Computed values

Experiment gives CrRhAs (P-62m) an ordered moment of 2.21 μB (for Cr, 3.5 K, neutron powder diffraction). When CrRhAs (chromium rhodium arsenide) [P-62m] (parallel (FM) spin order) is calculated with SOGGA11, the density of electronic states g(E) within roughly 0.2 eV on either side of the Fermi level is 0.795 states/eV per atom, the DOS spin polarization near EF is 46.79 % and the maximum local spin moment is 3.367 μ_B.

We ran MACE-MPA-0 (machine-learned potential) on MgIrAgIn intermetallic [P4₂/mmc] and found that its energy difference ΔE with respect to the F-43m ordered configuration is 10.91 meV/atom.

When Co₃Al₃Si (cobalt aluminum silicide) [R-3m] is calculated with r²SCAN, the formation energy from the elements is -0.42 eV/atom.

We ran MS0 on MgCdGe (magnesium cadmium germanide) [F-43m] (+2.25% strain applied along the [111] axis) and found that its total energy per atom referenced to zero strain is 1.965 meV/atom and its uniaxial stress σ (positive in tension) is 1.393 GPa.

We ran PET-OMat-S (machine-learned potential) on UNiSn₅ intermetallic [P4/mmm] and found that its bulk modulus is 65 GPa.

When Cd₄MgS₃Se₂ [R3m] is calculated with optB88-vdW, the calculated energy gap is 1.07 eV.

In experiments on unstrained LaNbO4 (monoclinic fergusonite, C2/c), the band gap is 4.35 eV (powder, UV-vis diffuse reflectance). We ran HSE06 on fergusonite lanthanum niobate (sheared by +0.75% between the [100] and [010] axes) and found that its calculated Eg^dir is 5.515 eV, its mh* (harmonic average over directions) is 1.709 m_0, its total energy per atom referenced to zero strain is 0.092 meV/atom and its τ_shear is 0.198 GPa.

When La₂Ru₃CoGa₄ intermetallic [P-4m2] is calculated with r²SCAN, the density of electronic states g(E) within roughly 0.2 eV on either side of the Fermi level is 0.451 states/eV per atom, the G_Hill is 29.58 GPa, the VRH Young's modulus is 81.48 GPa, the C11 is 166.4 GPa, the C12 is 91.68 GPa and the C13 is 85.17 GPa.

We ran HSE06 on As₄H₄In₄KRb₃ [R3m] and found that its calculated Eg^dir is 1.514 eV.

We ran r²SCAN on MnCo₂InN (manganese cobalt indium nitride) [P4/mmm] (-0.8% strain applied along the [001] axis) and found that its magnetic moment per atom is 1.05 μB per atom.

When AuVS₂ (gold vanadium sulfide) [R-3m] is calculated with WC, the formation energy from the elements is -0.71 eV/atom.

We ran PBEsol on Mn₂PdNiSb₂ (manganese palladium nickel antimonide) [R3m] ((0001)-plane biaxial strain: +1%) and found that its magnetic moment per atom is 1.33 μB per atom.

When MgPbSSe [P-6m2] ((0001)-plane biaxial strain: -0.8%) is calculated with PBEsol (remark: without LO-TO splitting), the highest optical phonon frequency at Γ is 349 1/cm.

When Cu₂Se₃Si [Cc] ((010)-plane biaxial strain: -0.8%) is calculated with r²SCAN, the mh* (harmonic average over directions) is 0.293 m_0, the total energy per atom referenced to zero strain is 1.180 meV/atom and the average in-plane stress (tensile positive) is -1.062 GPa.

In the lab, Bi2Te3 (R-3m) shows a volume of 33.95 Å³/atom (diffraction). When Bi2Te3 [P21/m] is calculated with PBEsol, the volume is 35.0 A^3/atom.

When Ge₃SiV₄Zr₄ [Pm] is calculated with PET-OMAD-S (machine-learned potential), the bulk modulus is 146 GPa.

We ran PBEsol on Co₂Pd₃Ni₄ intermetallic [C2/m] and found that its volume is 11.9 A^3/atom.

We ran MS0 on SrPdBr₆ (strontium palladium bromide) [R-3] and found that its average electron effective mass is 1.89 m_0.

When Au2Cu [Fmmm] (I4/mmm order) is calculated with EAM (force field), the volume is 14.9 A^3/atom.

When Ge₂PbSSe₂ [Imm2] (P = 6 GPa) is calculated with WC (remark: doubtful), the refractive index n (λ = 589 nm) is 5.628.

When Fe₃Mn₂Pt₄Ni₃ intermetallic [P2/m] is calculated with PBEsol (remark: not the ground state), the formation energy from the elements is -0.12 eV/atom.

When Ru₅Rh₃ intermetallic [Im-3m] (using the Ru₅Co₃ cell parameters) is calculated with MS-B86bl (remark: doubtful), the magnetic moment per atom is 0.55 μB per atom.

We ran r²SCAN on Pb4SSe2Te [C2/m] (-0.75% biaxial strain in the (001) plane) and found that its maximum distance from S to its first-shell neighbors is 3.059 Å and its lattice strain Δd/d0 of the (001) planes is 0.595 %.

We ran N12 on LaYNi₂Ge₄ (lanthanum yttrium nickel germanide) [Amm2] ((001)-plane biaxial strain: +0.75%) and found that its density of electronic states g(E) within roughly 0.2 eV on either side of the Fermi level is 0.472 states/eV per atom.

In the lab, In6S7 (P21/m) shows a volume of 22.86 Å³/atom (diffraction). When In₆S₇ (hexaindium heptasulfide) [P2₁/m] is calculated with PBEsol, the volume is 22.6 A^3/atom.

We ran EV93 on Ag₆ZnGa intermetallic [P-6m2] (P = 9 GPa) and found that its optical reflectance for 589 nm light is 81.51 %, its refractive index n (λ = 589 nm) is 0.932, its absorption index k at 589 nm is 4.054, its refractive index n (λ = 193 nm) is 1.091 and its absorption index k at 193 nm is 1.457.

We ran PBEsol on FeCo8 [I4/mmm] (+1.6% uniaxial strain along [100]) and found that its volume is 10.6 A^3/atom.

When Na₄SnPb₃Br₁₂ (sodium tin lead bromide) [I4/m] is calculated with r²SCAN, the volume is 36.8 A^3/atom.

We ran PBEsol on PdAg₂F₅ (palladium silver fluoride) [C2/m] and found that its volume is 14.1 A^3/atom.

We ran SevenNet-l3i5 (machine-learned potential) on Ba2TiSnO6 [Fm-3m] (-0.75% biaxial strain in the (001) plane) and found that its total energy per atom referenced to zero strain is 1.408 meV/atom and its average in-plane stress (tensile positive) is -2.196 GPa.

When FeCo₆Ga₃ intermetallic [P2₁/m] (-1.5% strain applied along the [100] axis) is calculated with PBEsol, the magnetic moment per atom is 0.92 μB per atom.

When H₂N₂SnTi [P4mm] is calculated with LDA, the formation energy from the elements is -0.12 eV/atom.